At the r²SCAN level, Hf₂Ti₇C₆ (space group R-3) shows a calculated electronic band gap of 0.00 eV.
At the r²SCAN level, ThIrGe₃ (space group I4mm) shows a shear modulus μ of 39 GPa and an elastic modulus (E) of 105 GPa.
According to PBEsol+DMFT at 600 K, V₂SiO₄ (space group Fd-3m) (double counting: following, kelvin: 600) has a proportion of states on the magnetic ions at the poorer edge of the DMFT band gap, defined as 0 if the gap is absent or set by a broad band of 92 %.
At the r²SCAN+rVV10 level, CsTi2Cl7 (space group P21/m) shows a largest atom-resolved magnetic moment of 0.74 μ_B and a volume magnetization μ0M of 0.00 T.
According to r²SCAN+D4, AuBr (space group Cmcm) has an average volume per atom of 29.2 Å3/atom. As measured, AuBr (I41/amd) has a volume of 27.85 Å³/atom (diffraction).
At the r²SCAN level, VS (space group Cmcm) shows a crystal density of 4.38 g/cm3 and a cohesion energy of 5.13 eV per atom. In experiments on VS (phase not stated), the density is 4.89 g/cm³ (specific gravity).
According to r²SCAN, Mg₂ReH₆ (space group Fm-3m) has a net spin moment of 0.11 μ_B/atom.
According to r²SCAN+rVV10, HoIBr2 (space group C2/m) has an average volume per atom of 36.7 Å3/atom.
According to r²SCAN, CsFe₂S₃ (space group Cmcm) has a crystal density of 3.60 g/cm3, a ΔE vs. competing phases of -46 meV/atom and a cohesion energy of 4.11 eV per atom.
At the r²SCAN level, RbFeS₂ (space group C2/c) shows a net spin moment of 0.00 μ_B/atom.
At the r²SCAN level, Mn₂Os (space group Cmcm) shows a formation energy of -0.01 eV per atom.
According to r²SCAN, ScZr2P3 (space group P-3m1) has a calculated electronic band gap of 0.00 eV.
At the r²SCAN level, Ag₂Nb₄O₁₁ (space group Cm) shows a crystal density of 5.65 g/cm3, a ΔE vs. competing phases of 19 meV/atom and a cohesion energy of 6.09 eV per atom.
According to r²SCAN+U, LiMnTiO₄ (space group C2/m) has a net spin moment of 0.00 μ_B/atom.
According to r²SCAN, Os₃As₄Te₂ (space group P2₁/c) has an average volume per atom of 19.1 Å3/atom.
At the r²SCAN with independent particles and HSE06's gap, where absorption reaches 1 per μm level, Ti2SiO5 (space group I41/amd) (gap: HSE06, wavelength: 589, thickness: 500) shows an optical absorption edge taken at α = 1 μm⁻¹ of 2.37 eV.